DFT results

hexagonal Nb2TaN3 (space group P-6m2) (biaxially strained by +0.75% in the (0001) plane) was studied in PBE, where its computed energy band gap equals 0.00 eV.
Within PBE, rhombohedral MoZrLi2O6 (space group R3) is found to have a computed energy band gap of 2.63 eV.
Within HSE06@PBE, rhombohedral RuLaBa2O6 (space group R-3) is found to have a computed energy band gap of 2.18 eV.
Within LDA, SbNbAs2Br2 (space group P-6m2) (on the lattice of SbNbAs2Cl2) is found to have a computed energy band gap of 0.00 eV.
Within HSEsol, CuFePt2F12 (space group P-1) is found to have a computed energy band gap of 0.00 eV.
Within PBEsol, trigonal Ru6CN2 (space group P312) (constrained to the Ta6CN2 lattice) is found to have a computed energy band gap of 0.00 eV.
Within PBE, B2 rubidium iodide (under 1 GPa pressure) is found to have a computed energy band gap of 3.53 eV. Experiment gives RbI (Fm-3m) at ambient pressure a band gap of 6.2 eV (at an uncertain temperature).
A 2D form of cadmium diiodide was studied in PBE+D2, where its computed energy band gap equals 2.51 eV.
rhombohedral B4C (space group R-3m) was studied in LAK, where its computed energy band gap equals 1.95 eV. In the lab, it shows a band gap of 2.09 eV (boron carbide, exact stoichiometry not stated; later revised value).
Within HSE06@PBE, rhombohedral Al3GaO6 (space group R3) (-2% uniaxial strain parallel to [11-20]) is found to have a computed energy band gap of 6.74 eV. In experiments on Al3GaO6 (alloy, R-3c), the band gap is 7.88 eV (film, XPS energy-loss onset).
SnO (space group Cmc21) was studied in r2SCAN+rVV10, where its computed energy band gap equals 1.47 eV. As measured, SnO (P4/nmm) has a band gap of 0.7 eV.
CdGeS2 (space group I4/mcm) (+2.25% uniaxial strain along [001], other dimensions held) was studied in PBE+D3(BJ), where its computed energy band gap equals 0.00 eV.
BaAg2S2 (space group P-3m1) (-3% biaxial strain in the (10-10) plane) was studied in r2SCAN, where its computed energy band gap equals 1.36 eV.
Within PBE0@PBE, α-GeTe (space group R3m) (+1.5% uniaxial strain along [11-20]) is found to have a computed energy band gap of 1.07 eV. In experiments on unstrained GeTe (R3m), the optical gap is 0.8 eV (crystalline, approximate absorption edge, probably Burstein-shifted above the true gap).
wurtzite gallium mononitride (space group P63mc) was studied in r2SCAN, where its computed energy band gap equals 2.31 eV. As measured, GaN (P63mc) has a band gap of 3.5 eV (2H, 2 K, gap at Gamma).
Within PBEsol, monoclinic BaSbCl (space group Cc) (remark: doubtful: the gap is so narrow that the bands may be crossed or inverted) is found to have a computed energy band gap of 0.03 eV.
Within HSE06@PBE, monoclinic Cd2Pb3Se5 (space group C2/m) is found to have a computed energy band gap of 0.89 eV.
Within HSEsol, trigonal carborundum (space group P3m1) is found to have a computed energy band gap of 2.62 eV. When SiC (phase not stated) is measured, the band gap is 3.23 eV (one of several polytypes).
trigonal HfKCsF6 (space group P3m1) (biaxially strained by +2.4% in the (0001) plane) was studied in HSE06@PBE, where its computed energy band gap equals 9.34 eV.
Within HSE06, monoclinic Al2YSc3N6 (space group C2/m) is found to have a computed energy band gap of 1.51 eV.
Within B3LYP, Ga2Al3P4As (space group R3m) is found to have a computed energy band gap of 2.73 eV.
Within HSE06, a 2D form of MoWS4 is found to have a computed energy band gap of 2.23 eV.
Within LDA, rhombohedral WCrN2 (space group R-3m) (remark: not the ground state) is found to have a computed energy band gap of 0.00 eV.
Within WC, tetragonal NaK2Cl3 (space group I4/mmm) (biaxially strained by -3% in the (001) plane) is found to have a computed energy band gap of 4.95 eV.